Simulation summary

When Zr3Ni in Pm-3n, no. 223 is calculated with EAM (force field), the shear modulus (Hill average) is 26.68 GPa, the Young's modulus (Hill average) is 73.74 GPa, the elastic constant C11 is 216.1 GPa, the elastic constant C12 is 48.19 GPa, the elastic constant C44 is 9.18 GPa and the Poisson's ratio (Hill average) is 0.382. When Ag2ZnSiTe4 in I-4, no. 82 is calculated with PET-OMat-S (machine-learned potential), the shear modulus (Hill average) is 15.83 GPa, the Young's modulus (Hill average) is 42.10 GPa, the elastic constant C11 is 56.60 GPa, the elastic constant C12 is 35.14 GPa, the elastic constant C13 is 34.61 GPa and the elastic constant C33 is 50.30 GPa. When In3Ga2Sb4As in I-4m2 is calculated with PET-OMat-S (machine-learned potential), the shear modulus (Hill average) is 21.67 GPa, the Young's modulus (Hill average) is 55.24 GPa, the elastic constant C11 is 73.89 GPa, the elastic constant C12 is 17.39 GPa, the elastic constant C13 is 31.33 GPa and the elastic constant C33 is 59.40 GPa. When GeAl2S4 in C2/m is calculated with PET-MAD-S 1.6 (machine-learned potential), the shear modulus (Hill average) is 40.99 GPa, the Young's modulus (Hill average) is 101.9 GPa, the Poisson's ratio (Hill average) is 0.242, the longitudinal speed of sound in a polycrystal is 6.176 km/s, the transverse speed of sound in a polycrystal is 3.600 km/s and the elastic Debye temperature is 444.7 K. When hafnium titanate in Cmmm, no. 65 is calculated with r²SCAN, the shear modulus (Hill average) is 115.8 GPa, the Young's modulus (Hill average) is 298.6 GPa, the Poisson's ratio (Hill average) is 0.289, the longitudinal speed of sound in a polycrystal is 7.449 km/s and the transverse speed of sound in a polycrystal is 4.057 km/s. When KYbSe2 in P63/mmc is calculated with PET-OMat-S (machine-learned potential), the shear modulus (Hill average) is 23.88 GPa, the Young's modulus (Hill average) is 58.96 GPa, the elastic constant C11 is 74.62 GPa, the elastic constant C12 is 22.40 GPa, the elastic constant C13 is 18.83 GPa and the elastic constant C33 is 64.64 GPa. When mercury selenide in P63mc, no. 186 (on the lattice of HgS) is calculated with Stillinger-Weber (force field), the shear modulus (Hill average) is 18.98 GPa, the Young's modulus (Hill average) is 52.36 GPa, the elastic constant C11 is 98.94 GPa, the elastic constant C12 is 60.82 GPa, the elastic constant C13 is 57.01 GPa and the elastic constant C33 is 102.8 GPa. Experimentally, unstrained HgSe (F-43m) has a shear modulus of 14.8 GPa (isotropic average of measured elastic constants). We ran PBEsol on elpasolite Cs2KInF6 in Fm-3m, no. 225 and found that its shear modulus (Hill average) is 16.37 GPa, its Young's modulus (Hill average) is 42.47 GPa, its elastic constant C11 is 71.49 GPa, its elastic constant C12 is 16.68 GPa and its elastic constant C44 is 11.44 GPa. When calcium selenide in P63/mmc, no. 194 is calculated with r²SCAN, the shear modulus (Hill average) is 33.71 GPa, the Young's modulus (Hill average) is 83.04 GPa, the elastic constant C11 is 91.97 GPa, the elastic constant C12 is 34.15 GPa and the elastic constant C13 is 23.12 GPa. We ran PET-OMat-S (machine-learned potential) on Y3Au2Cu3 in P-62m, no. 189 and found that its shear modulus (Hill average) is 29.03 GPa, its Young's modulus (Hill average) is 77.56 GPa, its elastic constant C11 is 112.2 GPa, its elastic constant C12 is 57.74 GPa, its elastic constant C13 is 63.68 GPa and its elastic constant C33 is 116.0 GPa. We ran r²SCAN on ScIn3C3 in P63/mmc, no. 194 and found that its shear modulus (Hill average) is 74.46 GPa, its Young's modulus (Hill average) is 186.3 GPa, its elastic constant C11 is 258.1 GPa, its elastic constant C12 is 114.7 GPa and its elastic constant C13 is 57.85 GPa. We ran Stillinger-Weber (force field) on Cd3Zn5S6Te2 in P3m1, no. 156 and found that its shear modulus (Hill average) is 37.64 GPa, its Young's modulus (Hill average) is 98.62 GPa, its elastic constant C11 is 154.7 GPa, its elastic constant C12 is 67.48 GPa, its elastic constant C13 is 52.85 GPa and its elastic constant C33 is 128.3 GPa. When NaIn3 in Pm-3m, no. 221 is calculated with SevenNet-l3i5 (machine-learned potential), the shear modulus (Hill average) is 3.31 GPa, the Young's modulus (Hill average) is 9.49 GPa, the elastic constant C11 is 28.46 GPa, the elastic constant C12 is 21.73 GPa, the elastic constant C44 is 3.27 GPa and the Poisson's ratio (Hill average) is 0.434. When Mn4NbPtC2 in Immm, no. 71 is calculated with MACE-MPA-0 (machine-learned potential), the shear modulus (Hill average) is 90.86 GPa, the Young's modulus (Hill average) is 235.3 GPa, the Poisson's ratio (Hill average) is 0.295, the longitudinal speed of sound in a polycrystal is 5.600 km/s, the transverse speed of sound in a polycrystal is 3.019 km/s and the elastic Debye temperature is 450.2 K. We ran PET-OMat-S (machine-learned potential) on Na3CaYS4 in P-43m and found that its shear modulus (Hill average) is 14.21 GPa, its Young's modulus (Hill average) is 37.93 GPa, its elastic constant C11 is 56.75 GPa, its elastic constant C12 is 29.04 GPa, its elastic constant C44 is 14.44 GPa and its Poisson's ratio (Hill average) is 0.335. When CsK2I3 in P-3m1 is calculated with vdW-DF-cx, the shear modulus (Hill average) is 5.48 GPa, the Young's modulus (Hill average) is 14.22 GPa, the elastic constant C11 is 18.58 GPa, the elastic constant C12 is 6.02 GPa and the elastic constant C13 is 10.02 GPa.